tetragonal CuLiMgS₄Sn (I4̄), biaxially strained by +1% in the (001) plane by HSE06 => theoretical lowest direct band-gap energy E_dir 2.260 eV, ΔE vs. the undeformed cell 0.861 meV atom⁻¹, ⟨σ∥⟩ (tension positive) 0.632 GPa
monoclinic Cl₄HgPbTl₂ (C2/m), biaxially strained by -3% in the (100) plane by GW (G0W0@HSE06) => theoretical lowest direct band-gap energy E_dir 3.947 eV
monoclinic ordered Sr₂Cd₀.₅Hg₀.₅As₂ (Cm), biaxially strained by +1% in the (001) plane by DD-RSH-CAM+SOC => theoretical lowest direct band-gap energy E_dir 0.858 eV
rhombohedral Be₃Te₅Zn₂ (R3m) by HSE06 => theoretical lowest direct band-gap energy E_dir 3.075 eV
monoclinic AlLaLi₂Te₄ (P2/m) by AM05 (remark: doubtful: the gap is so narrow that the bands may be crossed or inverted) => theoretical lowest direct band-gap energy E_dir 0.220 eV
chalcopyrite zinc tin arsenide (I4̄2d) by mBJ => theoretical lowest direct band-gap energy E_dir 0.757 eV; vs experiment: band gap = 0.7 eV (polycrystal, thermal gap from Arrhenius slope of high-temperature conductivity)
tetragonal CdCu₂S₄Ti (I4̄2m), -1% axial strain in the [100] direction by HSE06 => theoretical lowest direct band-gap energy E_dir 1.832 eV
tetragonal CaHN (I4mm), in the SrHN lattice by PBEsol+D3(BJ) => theoretical lowest direct band-gap energy E_dir 1.495 eV